Computed values

Li₅Hg₂As₃Se₁₂ (Pc)
functional: DFT (r2SCAN)
magnetization M: 0.00 Bohr magnetons per atom

Rb₅I₃BrCl (Imm2)
functional: r2SCAN+rVV10
average volume per atom: 44.1 Å³/atom

Ce₂GdAs₂ (R-3m)
functional: DFT (r2SCAN)
magnetization M: 2.29 Bohr magnetons per atom

TlPdF₃ (P6₃/mmc)
functional: DFT (r2SCAN)
formation energy: -1.62 eV per atom

RbAuBr₄ (P2₁/c)
functional: r2SCAN+rVV10
magnetization M: 0.00 Bohr magnetons per atom

xenotime-type EuPO₄
functional: PBE0
Eg^PBE0: 4.00 eV

Na₃VO₃Se (R3c)
functional: DFT (r2SCAN)
ρ: 3.09 g/cm^3
decomposition energy (negative if stable): -25 meV/atom
cohesive energy Ec: 4.44 eV per atom

KSi₂O₄Cl (C2/m)
functional: r2SCAN+rVV10
formation energy: -2.80 eV per atom

cotunnite-type MnF₂
functional: a study of an altermagnet's splitting in HSE06 (with r2SCAN+U's k-mesh correction)
remark: from a coarse k-mesh
mean AM spin splitting at the HSE06 level: 0.008 eV

KPaF₆ (P-31c)
functional: DFT (r2SCAN)
ρ: 3.03 g/cm^3
decomposition energy (negative if stable): 30 meV/atom
cohesive energy Ec: 5.39 eV per atom

NaCu₃Te₂ (R-3m)
functional: HSE06+D3
average volume per atom: 19.2 Å³/atom

MnPO₄ (C2/c)
functional: DFT (r2SCAN)
maximum magnetic moment on an individual atom: 3.25 μB
volume magnetization μ0M: 0.71 T
energy advantage of parallel spin alignment over the best alternative arrangement: 3 meV per magnetic atom

cubic ZnIn₂S₄ (Fd-3m)
functional: hybrid DFT (HSE06)
computed E_gap: 2.44 eV
lab value: band gap 2.4 eV (spinel, 80 K, photoluminescence and resonant Raman)

Na4SnO3 (P-1)
functional: DFT (r2SCAN)
formation energy: -1.51 eV per atom

C14 CrBe₂
functional: DFT (r2SCAN)
formation energy: -0.27 eV per atom

ThFe₂Co₃ (P6/mmm)
functional: DFT (r2SCAN)
average volume per atom: 14.7 Å³/atom

Li₂AgYBr₆ (C2)
functional: hybrid DFT (HSE06)
computed E_gap: 4.74 eV

CsK₂CuO₂ (P4₂/m)
functional: DFT (r2SCAN)
ρ: 3.64 g/cm^3
decomposition energy (negative if stable): 29 meV/atom
cohesive energy Ec: 3.14 eV per atom

ScTeI (Pmmn), gap: HSE06, wavelength: 589, thickness: 500
functional: r2SCAN+D4 with independent particles and HSE06's gap
IPA optical dielectric constant: 7.29

Mn₃CoN (P-4m2)
functional: DFT (PBE)
average volume per atom: 10.8 Å³/atom

Rb₂PtC₂ (P-3m1)
functional: DFT (r2SCAN)
average volume per atom: 26.3 Å³/atom
lab value: volume 26.08 Å³/atom (diffraction)

LiC6I (P3m1)
functional: r2SCAN+rVV10
magnetization M: 0.00 Bohr magnetons per atom

Ga₂ZrI₆ (P-31m)
functional: rev-vdW-DF2
magnetization M: 0.00 Bohr magnetons per atom

La2Pd2Pb (P4/mbm)
functional: r2SCAN+rVV10
G: 29 GPa
Young modulus: 79 GPa

Mn₂O(SO₄) (I4₁/amd)
functional: a study of an altermagnet's splitting in HSE06 (with r2SCAN+U's k-mesh correction)
remark: from a coarse k-mesh
mean AM spin splitting at the HSE06 level: 0.062 eV

TiV₂B₄C (P6₃/mmc)
functional: DFT (r2SCAN)
ρ: 5.10 g/cm^3
decomposition energy (negative if stable): 65 meV/atom
cohesive energy Ec: 6.61 eV per atom
density of states at the Fermi level: 0.45 per eV per atom

Rb2KNiF6 (I4/mmm)
functional: r2SCAN+U
average volume per atom: 16.6 Å³/atom

BaZn2In2N4 (C2/m)
functional: DFT (r2SCAN)
magnetization M: 0.00 Bohr magnetons per atom

Tl₂MnSnTe₄ (I-42m)
functional: r2SCAN+rVV10
ρ: 7.07 g/cm^3
decomposition energy (negative if stable): -12 meV/atom
cohesive energy Ec: 3.09 eV per atom

hexagonal Li₃Sb (P6₃/mmc)
functional: DFT (r2SCAN)
formation energy: -0.74 eV per atom

CuMnF₄ (P-1)
functional: DFT (r2SCAN)
maximum magnetic moment on an individual atom: 4.03 μB
volume magnetization μ0M: 0.64 T
energy advantage of parallel spin alignment over the best alternative arrangement: -94 meV per magnetic atom

CoTaO₄ (I4₁md)
functional: r2SCAN+U
energy advantage of parallel spin alignment over the best alternative arrangement: -74 meV per magnetic atom